* CdGa2S4 in Fd-3m: SCAN harmonic mean of the directional hole effective masses 0.692 m₀; vs experiment: CdGa2S4 (I-4): hole mass = 0.59 m_e (single crystal, 10 K, analysis of measured exciton spectra)
* 3C-silicon carbide, under biaxial strain of -1.5% in the (111) plane: PBE0@PBE computed band gap Eg 2.82 eV; vs experiment: unstrained SiC (3C, F-43m): band gap = 2.36 eV (300 K)
* MgCdZn2O4 in P3m1, -3% uniaxial strain along [1-100], other dimensions held: PBEsol harmonic mean of the directional hole effective masses 0.478 m₀, strain energy 6.531 meV per atom, axial stress under uniaxial loading (tensile positive) -5.137 GPa
* C54 titanium disilicide, under biaxial strain of +3% in the (001) plane: PBEsol length of lattice vector a 4.901 angstrom, b-axis length 8.423 angstrom, c 8.432 angstrom, density ρ 3.971 g/cm^3, average nearest-neighbor distance 2.534 angstrom, shortest Ti nearest-neighbour distance 2.541 angstrom; vs experiment: TiSi2 (Fddd): a = 4.8, b = 8.27, c = 8.55 Å (quoted from Rosenkranz and Frommeyer, on the paper's own axes); unstrained TiSi2 (orthorhombic, Fddd): density = 3.9 g/cm³
* Zn3Bi in I4/mmm, on the lattice of Zn3Sn: PBE density of states within about 0.2 eV of the Fermi energy 0.300 states/eV per atom, average Fermi velocity 13.30 10⁵ m/s
* wurtzite CdS in P63mc, -1% biaxial strain in the (10-10) plane: LDA computed Eg^dir 1.014 eV; vs experiment: unstrained CdS (wurtzite, P63mc): band gap = 2.42 eV (at Γ)
* AlNaTe2 in I4/mcm, uniaxially strained by +1.5% along [100]: PBE computed Eg^dir 1.256 eV
* CuO2P in P4mm: SevenNet-l3i5 (machine-learned potential) (remark: without LO-TO splitting) highest-frequency Γ mode without LO–TO splitting 500 1/cm
* HgSSeZn in R3m, uniaxially strained by -1.2% along [0001]: Stillinger-Weber (force field) (remark: without LO-TO splitting) highest-frequency Γ mode without LO–TO splitting 426 1/cm
* Heusler Cu2InLa, uniaxially strained by -4.5% along [111]: PBEsol length of lattice vector a 6.749 angstrom, density ρ 8.250 g/cm^3, average nearest-neighbor distance 2.762 angstrom, shortest In nearest-neighbour distance 2.722 angstrom, longest center-to-vertex distance in the In coordination polyhedron 2.987 angstrom, average transverse strain 1.613 %; vs experiment: unstrained Cu2InLa (Fm-3m): a = 6.856 Å (diffraction)
* GeHfSiZr in Pm: PBEsol density ρ 8.784 g/cm^3, average nearest-neighbor distance 2.621 angstrom, length of lattice vector a 5.287 angstrom, b-axis length 3.820 angstrom, c 6.935 angstrom, conventional unit-cell parameter β 90.16 °
* VWS4 in P21/c, at 5 GPa: PET-OMat-S (machine-learned potential) V/N 16.6 Å³ per atom
* chromium(III) oxychloride (CrOCl) in P2/c: rev-vdW-DF2 largest single-site spin moment (m_max) 2.697 Bohr magnetons
* LiP5YZn6 in I4mm: LDA computed band gap Eg 0.00 eV
* S3TeWZr in P-6m2: PBE+D3(BJ) V/N 20.5 Å³ per atom
* AlAu3LaSi in P2/m, in the LaAu3GaAl lattice: PBE density of states within about 0.2 eV of the Fermi energy 0.386 states/eV per atom